Calculated properties

[HSE06] Nb₂MoO₈ in Cmm2, pressure: 5 GPa: theoretical smallest direct gap = 2.952 eV, hole mass (harmonic mean over directions) = 2.117 m_e
[HSE06] InScN₂ in P3̄m1, constrained to the GaScN₂ lattice: theoretical smallest direct gap = 3.082 eV, hole mass (harmonic mean over directions) = 0.808 m_e
[ωB97X] IrAuS4 in P2/m, +1.5% biaxial strain in the (001) plane: theoretical smallest direct gap = 6.095 eV
[SCAN0] NaLiBeGeSe4 in I-4, -1% uniaxial strain along [001]: theoretical smallest direct gap = 4.312 eV
[mBEEF] BiSeO in I4/mmm: theoretical smallest direct gap = 0.955 eV
[r2SCAN] corundum-type Mg4Ta2O9 in P-3c1, at 12 GPa: theoretical smallest direct gap = 4.807 eV
[HISS] urea (CH₄N₂O), pressure: 3 GPa: theoretical smallest direct gap = 7.676 eV, hole mass (harmonic mean over directions) = 4.184 m_e [lab value: CH4N2O (P-421m) at ambient pressure: optical gap 6.18 eV (optical data)]
[r²SCAN0] α-molybdenum ditelluride, +4.5% shear, axes [11̄00] and [0001]: theoretical smallest direct gap = 2.210 eV [lab value: unstrained MoTe2 (P63/mmc): smallest direct gap 1.06 eV (spectroscopic ellipsometry)]
[MN12-SX] Cs₂InCl₅ in P4/mmm, +1% strain applied along the [100] axis: theoretical smallest direct gap = 3.841 eV
[optB88-vdW] 4H-ZnS in P63mc, +3.6% shear strain between [0001] and [1-100]: theoretical smallest direct gap = 2.071 eV [lab value: unstrained ZnS (4H, P63mc): band gap 3.85 eV]
[GAM] Ge2H4O2SSe in Pc, at 2 GPa: theoretical smallest direct gap = 2.831 eV
[HSE06] trirutile MgBi₂O₆: theoretical smallest direct gap = 0.998 eV [lab value: band gap 1.8 eV (approximate, n-type conducting)]
[HSE06@PBE] NaSb in P2₁/c: theoretical smallest direct gap = 1.006 eV [lab value: band gap 0.8 eV (monoclinic, approximate)]
[HSE06] Sc₂GeS₄ in Fd3̄m, constrained to the Sc₂GeSe₄ lattice: theoretical smallest direct gap = 2.163 eV
[rev-vdW-DF2] IF5 in Cmc21, at 4 GPa: theoretical smallest direct gap = 3.964 eV
[HSE06] Rb₄Ta₃NbO₁₂ in Im3̄m: theoretical smallest direct gap = 3.249 eV